First-principles data

r2SCAN gives KHgSb (P63/mmc) a shear modulus of 15 GPa and an E-modulus of 37 GPa.

r2SCAN+rVV10 predicts that CaGe(PO4)2 (C2/c) has a magnetization M of 0.00 μB per atom.

r2SCAN+rVV10 predicts that AsTe3Zr3 (P3m1) has a calculated band-gap energy of 0.00 eV.

PET-MAD predicts that the (10-1) surface plane of Ni5O6 (C2/m) has a machine learning force field (MLFF) energy of nondissociative H2O adsorption at MLFF-relaxed geometries of -0.94 eV.

r2SCAN gives the (22-43) surface plane of Sn2Zr (P6222) a work function of 4.02 eV.

r2SCAN+rVV10 gives AgGaMg2S4 (I-42m) a V/N of 21.9 A^3/atom.

HSE06 predicts that As32Be16Ge8Sn7W (P-4) has a calculated band-gap energy of 1.08 eV.

r2SCAN+rVV10 predicts that K4CaI6 (R-3c) has a ΔHf of -1.73 eV per atom.

Measurements on NNb (hexagonal epsilon-NNb, P63/mmc) find a bulk modulus of 373.3 GPa (ceramic, 300 K, ultrasonic interferometry). r2SCAN+rVV10 predicts that WC-type NNb has a bulk modulus B of 338 GPa.

r2SCAN predicts that BiSc31O32(O2)16 (Cm) has a theoretical density of 4.26 g/cm³, an energy above the lowest-energy combination of other phases of 88 meV/atom and an energy of cohesion of 6.28 eV per atom.

When AlDyO3 (Pnma) is measured, the density is 7.702 g/cm³ (perovskite, from unit-cell volume). r2SCAN predicts that orthorhombic AlDyO3 has a theoretical density of 7.78 g/cm³ and an energy above the lowest-energy combination of other phases of -9 meV/atom.

r2SCAN predicts that the (100) surface plane of K2Se3Te (P21/c) has a CH4 adsorption energy ΔE_ads in the molecular state from r2SCAN of -0.09 eV.

r2SCAN gives the (0001) surface plane of Al8KMg3 (P3m1) (remark: on the first side of (0001), nearest to Al and Mg) a r2SCAN E_act for surface dissociation of H2 (gas-phase initial state) of 0.663 eV, a DFT-r2SCAN energy of side-by-side H2 dissociation products of -0.02 eV and a r2SCAN transition-state energy for H2 dissociation of 0.66 eV.

G0W0 with spin-orbit coupling gives Ca6Ge2O (P21/c) a calculated band-gap energy of 1.06 eV.

r2SCAN gives AuMgZn2 (I4/mmm) a bulk modulus B of 97 GPa.

r2SCAN+rVV10 gives cubic pyrochlore O7Pb2Ta2 a magnetization M of 0.00 μB per atom.

r2SCAN gives ZrAuAl (Pnma) a bulk modulus B of 141 GPa.

r2SCAN predicts that Li5NiNb6O18 (P3) has a V/N of 10.6 A^3/atom.

r2SCAN predicts that CoHfPt2 (P4/mmm) has a magnetization M of 0.00 μB per atom.

DD-r2SCANH with spin-orbit coupling predicts that CdGa2SiN4 (I-42m) has a calculated band-gap energy of 3.28 eV.

r2SCAN+rVV10 gives the (11-1) surface plane of GaInTe3 (Cc) (remark: perhaps lowered by a distortion) a surface formation energy of 0.49 J m-2.

learned potential, on a structure that it relaxed and DFT didn't gives the (211) surface plane of pyrochlore In2Mn2O7 an E_ads(H) from an ML potential on its own relaxed geometry without DFT relaxation of -2.66 eV.

r2SCAN gives a dilute Cu solute in Ta5B6 (Cmmm) a solution energy of Cu relative to its pure element of 1.47 eV, a ΔH_sol(Cu) at saturation of 1.47 eV, a lattice volume change per dissolved copper atom of 7.5 Å³ and a ΔH_sol(saturation) − ΔH_sol(elemental reference) of 0.00 eV.

r2SCAN predicts that SSe3Zn4 (R3m) has a V/N of 21.9 A^3/atom.